Computed values

zirconium titanium nitride (ZrTiN2) in C2/m was studied in PBE, where its formation energy per atom equals -1.7 eV atom⁻¹.
strontium hafnium titanium oxide (Sr2HfTiO6) in Amm2 ((001) in-plane biaxial strain of +1.5%) was studied in BLYP+U (remark: doubtful), where its conduction-band effective mass equals 1.83 m₀.
When SrO (Fm-3m) at ambient pressure is measured, the volume is 17.01 Å³/atom (diffraction). Within rigid-ion Morse (force field), rock-salt strontium monoxide in Fm-3m (P = 20 GPa) is found to have an atomic volume of 14 Å^3/atom.
rhombohedral Ba2BiTaO6 ((0001) in-plane biaxial strain of -1%) was studied in PBEsol, where its conduction-band effective mass equals 0.48 m₀.
Within PBE, a free-standing 2D crystal of niobium tungsten sulfide (NbWS4) (under an in-plane biaxial strain of -1.5%) is found to have a ⟨d_NN⟩ of 2.423 Å, a vertical distance between the top and bottom atoms of 3.178 Å, a shortest Nb–neighbor distance in the first coordination shell of 2.450 Å and a maximum first-shell Nb–neighbour separation r_max of 2.473 Å.
Within PBEsol, the Mo-Ir-Co-Ni compound MoIrCoNi in Pmmm (using the NbIrCoNi cell parameters) is found to have a ⟨d_NN⟩ of 2.602 Å and an avg. NN distance at the Mo site (12 neighbors) of 2.625 Å.
titanium niobium nitride (Ti4NbN5) in R-3m was studied in r2SCAN, where its formation energy per atom equals -1.8 eV atom⁻¹.
orthorhombic barium dichloride ((100) in-plane biaxial strain of -0.75%) was studied in PBEsol, where its maximum first-shell Ba–neighbour separation r_max equals 3.504 Å and its out-of-plane strain ε_⊥ for the (100) orientation equals 0.747 %.
Cd1 P4 S1 Ti4 in I4/mmm was studied in PBEsol, where its mean density of states in a window of roughly ±0.2 eV centred on E_F equals 0.753 states/eV per atom.
Within PBE, the Ru-Ir-Co compound Ru3IrCo3 in P3m1 (-3% [0001] uniaxial strain) is found to have an atomic volume of 13 Å^3/atom.
Within HSE06@PBE, K2TeOF4 in Cmcm (at 10 GPa) is found to have a calculated energy gap of 6.2 eV.
MgAgAs-type LuAuSn was studied in PBEsol (remark: without LO-TO splitting), where its top zone-centre optical mode equals 153 1/cm.
Al2 As1 Ga1 P2 in Imm2 was studied in HSE06@PBE, where its calculated energy gap equals 2.1 eV.
niobium tin sulfide (NbSn3S8) in Pm was studied in LDA (remark: doubtful), where its mean density of states in a window of roughly ±0.4 eV centred on E_F equals 0.182 states/eV per atom.
Within PET-OMat-S (machine-learned potential), the Pd-Cu-Sn compound Pd5CuSn2 in Pmm2 (remark: without LO-TO splitting) is found to have a top zone-centre optical mode of 198 1/cm.
Ge2 Sc2 Te5 in P-3m1 was studied in PBE (remark: doubtful: it includes the strain energy of another functional's geometry), where its formation energy per atom equals -0.7 eV atom⁻¹.
Measurements on Pd (Fm-3m) find a volume of 14.71 Å³/atom (diffraction). Within AM05, palladium in Fm-3m is found to have an atomic volume of 15 Å^3/atom.
Within PBE, cesium thallium iodide (CsTlI3) in Pm-3m is found to have a ν (Hill average) of 0.349, a polycrystalline longitudinal sound velocity of 2.009 km/s, a transverse sound velocity v_t of the polycrystalline aggregate of 0.967 km/s and a Θ_D (elastic) of 87.97 K.
Within PET-MAD-S 1.6 (machine-learned potential), InGaAlN3 in P3m1 is found to have an isotropic shear modulus μ (Hill approximation) of 87.15 GPa, an E_VRH of 224.3 GPa, a C11 of 298.9 GPa, a C12 of 119.3 GPa, a C13 of 98.64 GPa and a C33 of 348.9 GPa.
Within PBE, Ge1 N8 Si5 in Cc is found to have a calculated E_g^dir of 4.395 eV.
Within r2SCAN+rVV10, PbZnO2 in P4mm is found to have a mass density of 7.855 g/cm^3, a ⟨d_NN⟩ of 2.090 Å, a unit cell dimension a of 3.954 Å and an avg. NN distance at the Pb site (4 neighbors) of 2.339 Å.
Within r2SCAN, L12 MnNi3 in Pm-3m (remark: doubtful) is found to have an average electron speed at the Fermi level of 4.205 10⁵ m/s.
CsCl-type ruthenium monoaluminide ([111] axis strained by +2%, remaining dimensions unchanged) was studied in PBE, where its min. optical phonon freq. at Γ (imag. as negative) equals 280.2 1/cm.
Within MACE-MPA-0 (machine-learned potential), barium zirconium hafnium oxide (Ba3ZrHf2O9) in P4/mmm is found to have an isotropic shear modulus μ (Hill approximation) of 92.83 GPa, an E_VRH of 232.4 GPa, a ν (Hill average) of 0.252, a polycrystalline longitudinal sound velocity of 6.156 km/s, a transverse sound velocity v_t of the polycrystalline aggregate of 3.546 km/s and a Θ_D (elastic) of 474.7 K.